Computed values

Q: What does PET-MAD-S 1.6 (machine-learned potential) give for InGa2B2As5 (space group R3m) (remark: without LO-TO splitting)?
A: The highest zone-center phonon frequency is 629 cm⁻¹.

Task: estimate the HSE06 result for beryllium telluride (space group F-43m) (-0.75% [110] uniaxial strain) (remark: without LO-TO splitting).
Answer: highest zone-center phonon frequency 480 cm⁻¹
As measured, BeTe (F-43m) has a highest zone-centre phonon of 461 cm⁻¹ (film, Raman scattering).

Task: estimate the rVV10 result for antimony sulfide iodide (space group C2/m) (remark: without LO-TO splitting).
Answer: highest zone-center phonon frequency 290 cm⁻¹

Q: What does PBEsol give for Ti2AgNiAl2 (space group P-6m2) (remark: without LO-TO splitting)?
A: The highest zone-center phonon frequency is 348 cm⁻¹.

Q: What does PBEsol give for Au2SnSb (space group R-3m) (biaxial ε_∥ = -1.5%, (11-20) plane) (remark: without LO-TO splitting)?
A: The highest zone-center phonon frequency is 137 cm⁻¹.

Task: estimate the HSE06 result for MoPt3 (space group Pmmm) (remark: without LO-TO splitting).
Answer: highest zone-center phonon frequency 200 cm⁻¹

Task: estimate the r²SCAN result for CdHg4Se5 (space group I-4m2) (remark: without LO-TO splitting).
Answer: highest zone-center phonon frequency 178 cm⁻¹

Q: What does SevenNet-0 (machine-learned potential) give for InAlO3 (space group Pmn21) (remark: without LO-TO splitting)?
A: The highest zone-center phonon frequency is 1028 cm⁻¹.

Q: What does HSE06 give for Nb2Pd (space group I4/mcm) (remark: without LO-TO splitting)?
A: The highest zone-center phonon frequency is 316 cm⁻¹.

Q: What does PET-OMat-S (machine-learned potential) give for Zr5TiSn2 (space group I4/mmm) (under +1.5% shear between [001] and [110]) (remark: without LO-TO splitting)?
A: The highest zone-center phonon frequency is 200 cm⁻¹.

Task: estimate the HSE06 result for Mo2Cr3Fe (space group R-3m) (at p = 12 GPa) (remark: without LO-TO splitting).
Answer: highest zone-center phonon frequency 388 cm⁻¹

Task: estimate the PBEsol result for K3H2F (space group Immm) (at p = 3 GPa) (remark: without LO-TO splitting).
Answer: highest zone-center phonon frequency 786 cm⁻¹

Q: What does SOGGA give for BSi2As (space group I-42d) (remark: without LO-TO splitting)?
A: The highest zone-center phonon frequency is 754 cm⁻¹.

Q: What does r²SCAN give for RbLiSnCl6 (space group P312) (biaxial ε_∥ = -0.8%, (0001) plane) (remark: without LO-TO splitting)?
A: The highest zone-center phonon frequency is 324 cm⁻¹.

Q: What does HISS give for NaAgAl2S4 (space group I-4) (biaxial ε_∥ = +1%, (001) plane) (remark: without LO-TO splitting)?
A: The highest zone-center phonon frequency is 457 cm⁻¹.

Task: estimate the MACE-MPA-0 (machine-learned potential) result for ZrCu2 (space group Cmcm) (remark: without LO-TO splitting).
Answer: highest zone-center phonon frequency 177 cm⁻¹